Within r²SCAN, GdInSe2 (space group R-3m) is found to have a shear modulus of 23 GPa and a Young's modulus of 57 GPa.
Within r²SCAN, PtTl₂ (space group I4/mcm) is found to have a shear modulus of 23 GPa and a Young's modulus of 63 GPa.
CaNi₂Cu₃ (space group P6/mmm) was studied in r²SCAN, where its shear modulus equals 57 GPa and its Young's modulus equals 147 GPa.
Within r²SCAN, Ti₄GeSi₃ (space group P2₁/m) is found to have a shear modulus of 99 GPa and a Young's modulus of 243 GPa.
Within r²SCAN, Sm₂MgCu₂ (space group P4/mbm) is found to have a shear modulus of 17 GPa and a Young's modulus of 48 GPa.
lacunar spinel AlV₄S₈ (space group F4̄3m) was studied in r²SCAN, where its shear modulus equals 49 GPa and its Young's modulus equals 123 GPa.
CaAgIn4 (space group Cmcm) was studied in GGA-PBEsol, where its shear modulus equals 20 GPa and its Young's modulus equals 54 GPa.
Within r²SCAN, NaScGe₂O₆ (space group C2/c) is found to have a shear modulus of 49 GPa and a Young's modulus of 122 GPa.
Within r2SCAN+rVV10, HfNbSn (space group I4/mmm) is found to have a shear modulus of 41 GPa and a Young's modulus of 112 GPa.
Within r2SCAN+rVV10, Ga₄SnSb₂Se (space group I4̄) is found to have a shear modulus of 31 GPa and a Young's modulus of 78 GPa.
Within GGA-PBEsol, Hf2TaMn3 (space group P-3m1) is found to have a shear modulus of 83 GPa and a Young's modulus of 219 GPa.
Within r2SCAN+rVV10, Ti₃NbC₄ (space group Cmmm) is found to have a shear modulus of 211 GPa and a Young's modulus of 506 GPa. Measurements on Ti0.75Nb0.25C (alloy, Fm-3m) find a Young's modulus of 497 GPa (nanoindentation).
Zr₆ON (space group R32) was studied in r²SCAN, where its shear modulus equals 66 GPa and its Young's modulus equals 171 GPa.
Within r2SCAN+rVV10, In₆Se₃S₂ (space group R3̄m) is found to have a shear modulus of 18 GPa and a Young's modulus of 49 GPa.
Mg₂Au (space group P4/mmm) was studied in r²SCAN, where its shear modulus equals 29 GPa and its Young's modulus equals 75 GPa.
Within r²SCAN, Li₂La₂Si₃ (space group Cmcm) is found to have a shear modulus of 48 GPa and a Young's modulus of 116 GPa.